DFT results

HSE06+D3 gives NbSBr₂ (C2) a theoretical Eg^dir of 1.787 eV. MN15 gives C9H4Cl3IO (P-1) a theoretical Eg^dir of 6.208 eV. hybrid DFT (HSE06) predicts that KFeSe₂ (C2/c) (-0.75% isotropic strain within the (001) plane) has a theoretical Eg^dir of 2.211 eV and a largest on-site spin moment of 3.620 μ_B. Measurements on unstrained KFeSe2 (C2/c) find an ordered moment of 3 μB (powder, for Fe, neutron diffraction). r2SCAN+D3(BJ) predicts that CIF3 (Cmc21) (-0.75% biaxial strain in the (010) plane) has a theoretical Eg^dir of 3.486 eV. hybrid DFT (HSE06) gives 4H-carborundum (P6₃mc) ([11̄00]–[112̄0] shear strain: +1.5%) a theoretical Eg^dir of 4.351 eV, a hole effective mass mh* harmonically averaged over directions of 0.684 m0, a strain energy per atom of 1.500 meV atom⁻¹ and a τ_shear of 3.120 GPa. Measurements on unstrained SiC (3C, F-43m) find a smallest direct gap of 6.0 eV (298 K). Measurements on unstrained SiC (4H, P63mc) find a hole mass of 1 m_e (density-of-states). r2SCAN0 predicts that LaLu₂TaO₇ (Cmcm) (+0.75% isotropic strain within the (001) plane) has a theoretical Eg^dir of 6.396 eV and a median of the energy distribution of optical transitions of 11.72 eV. B1WC predicts that ordered WS₁.₅Te₀.₂₅Se₀.₂₅ (Pm) has a theoretical Eg^dir of 1.857 eV. HSE06+D3 gives C₉H₈BrNO₂ (P1̄) a theoretical Eg^dir of 2.961 eV and a hole effective mass mh* harmonically averaged over directions of 2.191 m0. hybrid DFT (HSE06) predicts that Cs4CdSc2Cl12 (R-3m) has a theoretical Eg^dir of 5.024 eV. hybrid DFT (HSE06) predicts that ordered In₀.₄Al₀.₂Ga₀.₄P₀.₈As₀.₂ (Cm) ([100] axis strained uniaxially by -1.2%) has a theoretical Eg^dir of 1.982 eV, a strain energy per atom of 1.304 meV atom⁻¹ and a uniaxial normal stress (compression negative) of -1.525 GPa. HSE06+D3 predicts that C4H12Cl2PtS2 (P21/c) (at 1 GPa) has a theoretical Eg^dir of 4.099 eV. PBEsol+D3 predicts that C₂N₄O₄Se₃ (C2/c) (keeping the C₂N₄O₄S₃ lattice) has a theoretical Eg^dir of 1.273 eV. DD-RSH-CAM gives ordered Ga₀.₂₅Al₀.₇₅P (Pmm2) a theoretical Eg^dir of 2.323 eV. DFT (r2SCAN) predicts that ordered Mg₀.₅Zn₀.₅S₀.₈₇₅Se₀.₁₂₅ (P3m1) (+1.5% isotropic strain within the (101̄0) plane) has a theoretical Eg^dir of 2.438 eV. HSE06+D3 gives C14H12Cl6Si2 (P-1) (at 1.5 GPa) a theoretical Eg^dir of 5.134 eV. hybrid DFT (HSE06) gives SrHfS3 (I4/mcm) a theoretical Eg^dir of 2.168 eV. DFT (LDA) gives Pb₃SnMgTe₅ (R3m) ([112̄0] axis strained uniaxially by -2%) a theoretical Eg^dir of 0.648 eV. DFT (LDA) gives AgSbF4 (Pmn21) a theoretical Eg^dir of 2.265 eV. hybrid DFT (HSE06) gives K₈AgAuBr₆ (Immm) a theoretical Eg^dir of 2.664 eV. M06-2X predicts that ordered AuAl₀.₂₅Ga₀.₇₅Te₂ (P1) has a theoretical Eg^dir of 4.277 eV. mBJ gives SbIn₃S₄Te₂ (Cm) a theoretical Eg^dir of 2.207 eV. mBEEF predicts that ferric bromide (FeBr₃) (R3̄) has a theoretical Eg^dir of 1.148 eV. hybrid DFT (HSE06) predicts that Sn₄CdS₄Te (I4/m) has a theoretical Eg^dir of 1.160 eV. HSE06+D3(BJ) predicts that P₄SeO₇ (P1̄) (under an applied pressure of 2 GPa) has a theoretical Eg^dir of 4.237 eV. LDA (VWN) gives Sr₂AuBiO₆ (C2/m) a theoretical Eg^dir of 1.494 eV. DD-r2SCANH gives Ac₂HfN₂S₂ (I4/mmm) (+3% [001] uniaxial strain, lateral dimensions fixed) a theoretical Eg^dir of 2.204 eV. MN12-SX predicts that CaB₂GeO₆ (R3̄) has a theoretical Eg^dir of 6.780 eV. HSE06@PBE gives a 2D form of GeBiSbSe₄ a theoretical Eg^dir of 1.164 eV. rev-vdW-DF2 gives C₁₀H₁₆N₂O₈Pd (P1) (under an applied pressure of 1 GPa) a theoretical Eg^dir of 2.450 eV. hybrid DFT (HSE06) gives InAl₅P₂As₄ (P3m1) a theoretical Eg^dir of 1.975 eV and a hole effective mass mh* harmonically averaged over directions of 0.307 m0. hybrid DFT (HSE06) predicts that Ag2HfSeO6 (R3) (on the lattice of Ag2HfTeO6) has a theoretical Eg^dir of 2.110 eV and a median of the energy distribution of optical transitions of 9.989 eV. DD-RSH-CAM gives Na₂AgTlF₆ (R3) a theoretical Eg^dir of 5.988 eV.